LDA gives a (110)-oriented CoRh surface (#141) (d$_{slab}$ = 9.0 Å) a net spin moment of 1.08 μB/atom.
r2SCAN gives the (100) surface of K2CuVS4 (Fddd) (4.0 Å film) a net spin moment of 0.25 μB/atom.
HSE06 predicts that a (110)-oriented Au$_{4}$VHf surface (#123) (d$_{slab}$ = 7.4 Å) has a net spin moment of 0.41 μB/atom.
v2-sregTM gives VPtS4 (C2/m) a net spin moment of 0.17 μB/atom.
LDA predicts that a sheet of Cu2MoBr6 (R-3) (2 layers) has a net spin moment of 0.22 μB/atom.
PBEsol predicts that a (311)-oriented Fe$_{3}$Ge surface (#221) (d$_{slab}$ = 5.4 Å) has a net spin moment of 1.75 μB/atom.
r2SCAN gives a slab model of the (110) surface of Al$_{3}$Rh$_{2}$Ti (thickness: approx. 8 Å, indexing: ordered cell, substitution: Ru for outermost Al) (remark: doubtful) a net spin moment of 0.31 μB/atom.
MS0 predicts that Sr3IrO6 (C2/m) has a net spin moment of 0.30 μB/atom.
HSE12s gives a (11$\bar{2}$0)-oriented ZnCo$_{3}$ surface (#187) (d$_{slab}$ = 3.8 Å) (remark: doubtful: the cells may be in different spin or electronic states, so their differences needn't come from the stated change) a net spin moment of 1.53 μB/atom.
r2SCAN gives D019 Co$_{3}$Mo a net spin moment of 0.37 μB/atom.
PBEsol gives RuCoSi2 (P21) a net spin moment of 0.18 μB/atom.
PBEsol gives the (10-10) surface of LiTl2TiCl6 (P-3m1) (11.9 Å film) a net spin moment of 0.10 μB/atom.
r2SCAN gives Pd$_{3}$Co$_{2}$ (#166) a net spin moment of 0.99 μB/atom.
PBEsol predicts that CrCo5Al4 (P4/mmm) has a net spin moment of 0.33 μB/atom.
AM05 gives CrLaS$_{3}$ (#62) a net spin moment of 0.60 μB/atom.
HSE06 gives AgCo$_{4}$Nb (#216) a net spin moment of 1.02 μB/atom.
PBEsol predicts that a (001)-oriented CoBa$_{2}$N$_{2}$ surface (#139) (d$_{slab}$ = 12.7 Å) has a net spin moment of 0.20 μB/atom.
HISS gives a (11$\bar{2}$0)-oriented RhCoLa$_{2}$O$_{6}$ surface (#148) (d$_{slab}$ = 11.2 Å) a net spin moment of 0.40 μB/atom.
LDA+U+SOC gives cubic perovskite UKO$_{3}$ a net spin moment of 0.12 μB/atom.
r2SCAN gives CeAgAs2 (P4/nmm) a net spin moment of 0.10 μB/atom. As measured, CeAgAs2 (orthorhombic ordered variant of HfCuSi2 type, Pbcm) has a saturation moment per atom of 0.3 μB (single crystal, in a saturating field, 2 K, isothermal magnetisation).
rev-vdW-DF2 predicts that AlFe$_{3}$Nb$_{2}$ (#194) has a net spin moment of 0.75 μB/atom.
LDA predicts that a (100)-oriented Ga$_{5}$Mn$_{2}$ surface (#127) (d$_{slab}$ = 8.7 Å) has a net spin moment of 0.66 μB/atom.
r2SCAN+rVV10 gives a (010)-oriented ferrous tantalate surface (#12) (d$_{slab}$ = 3.8 Å) a net spin moment of 0.44 μB/atom.
r2SCAN+rVV10 predicts that a (110)-oriented thortveitite-type manganese(II) pyroarsenate surface (d$_{slab}$ = 15.7 Å) (remark: not the ground state) has a net spin moment of 0.91 μB/atom.